We ran r2SCAN on wurtzite GaP in P6$_3$mc (remark: without LO-TO splitting) and found that its highest zone-center phonon frequency is 375 cm-1. As measured, GaP (F-43m) has a highest zone-centre phonon of 364.2 cm⁻¹ (far-infrared ellipsometry).

When In3AsSb2 in Cc (P1 order with 56% unlike pairs) is calculated with SevenNet-l3i5 (machine-learned potential), the energy relative to the Imm2 order is -0.696 meV/atom.

When NaSbP$_2$ in Fd$\bar{3}$m is calculated with SevenNet-l3i5 (machine-learned potential), the bulk modulus is 71 GPa.

We ran r2SCAN on hcp Zn (under uniaxial strain of -1% in the [0001] direction) and found that its volume is 14.2 Å³/atom. When unstrained Zn (P63/mmc) is measured, the volume is 15.21 Å³/atom (diffraction).

We ran PBEsol on TlAsS2 in R-3m (remark: without LO-TO splitting) and found that its highest zone-center phonon frequency is 256 cm-1.

When BaCeNCl$_3$ in Ima2 is calculated with PET-OMat-S (machine-learned potential), the volume is 26.3 Å³/atom.

We ran HSE06 on HfTiZr2O8 in P-1 (-1.5% biaxial strain in the (001) plane) and found that its calculated band gap is 4.07 eV.

We ran RPBE on InGa$_2$As$_3$ in I$\bar{4}$m2 (biaxial ε$_∥$ = -0.8%, (001) plane) and found that its energy relative to the unstrained cell is 1.083 meV/atom and its mean in-plane stress, positive in tension is -0.731 GPa.

We ran PBE on Tl$_2$Te$_5$ in I4/m and found that its volume is 37.6 Å³/atom.

When Cd$_4$Fe$_6$O$_{13}$ in Fmm2 is calculated with PBE+U, the largest spin moment on one atom is 4.210 μB.

When Sc$_3$YGa$_2$N$_6$ in Cm is calculated with PBEsol, the calculated smallest direct gap is 1.944 eV.

When CdTe$_5$ in Pmna (under uniaxial strain of +1% in the [010] direction) is calculated with PBE+D3(BJ) (remark: doubtful), the energy relative to the unstrained cell is 0.693 meV/atom.

When ordered PtSe$_{1.5}$Te$_{0.5}$ in P$\bar{3}$m1 is calculated with r²SCAN+rVV10, the calculated band gap is 0.00 eV.

When RbPbI$_2$Br in Pmmm (P21/m before relaxation) is calculated with r2SCAN (remark: doubtful: it includes the strain energy of another functional's geometry), the formation energy is -1.31 eV/atom.

When Cd$_2$SnMgO$_4$ in Pmm2 is calculated with MACE-MPA-0 (machine-learned potential), the volume is 16.6 Å³/atom.

When an ultrathin sheet of ordered In$_{0.5}$Ga$_{0.5}$Se (-0.75% equibiaxial in-plane strain) is calculated with PBE (remark: doubtful), the electron affinity is 4.47 eV.

When BaCaVO4 in I4mm (+3% biaxial strain in the (100) plane) is calculated with PBEsol, the spin polarisation near the Fermi level is 84.24 %, the largest spin moment on one atom is 0.705 μB and the mean in-plane stress, positive in tension is 5.043 GPa.

We ran PBE+U on Co$_2$SiO$_4$ in P2$_1$/c and found that its volume is 10.8 Å³/atom. Experiment gives Co2SiO4 (Pnma) a volume of 10.62 Å³/atom (diffraction).

When BiTaP$_2$Cl$_2$ in P$\bar{6}$m2 is calculated with LDA, the volume is 19.6 Å³/atom.

When ordered Ta$_{0.75}$Nb$_{0.25}$C in Pmmm is calculated with revPBE (remark: doubtful: it includes the strain energy of another functional's geometry), the energy relative to the I4/mmm order is -0.833 meV/atom.

We ran PBEsol on SiO2 in C2 (+3.6% shear strain between [100] and [010]) and found that its energy relative to the unstrained cell is 0.977 meV/atom and its shear stress is 0.503 GPa.

When Fe$_4$CoPt$_5$ in P4/mmm is calculated with r2SCAN, the density of states within about 0.2 eV of the Fermi level is 0.586 states/eV per atom, the spin polarisation near the Fermi level is -51.85 % and the largest spin moment on one atom is 3.219 μB.

When HfVSi$_2$ in Pmn2$_1$ is calculated with PET-OMat-S (machine-learned potential), the shear modulus (Hill average) is 95.93 GPa and the Young's modulus (Hill average) is 240.1 GPa.

We ran PBE+D3(BJ) on ceria (CeO$_2$) (under uniaxial strain of -1% in the [110] direction) (remark: without LO-TO splitting) and found that its highest zone-center phonon frequency is 420 cm-1. In the lab, unstrained CeO2 (cubic fluorite, Fm-3m) shows a highest zone-centre phonon of 464 cm⁻¹ (ceramic, 300 K, Raman scattering).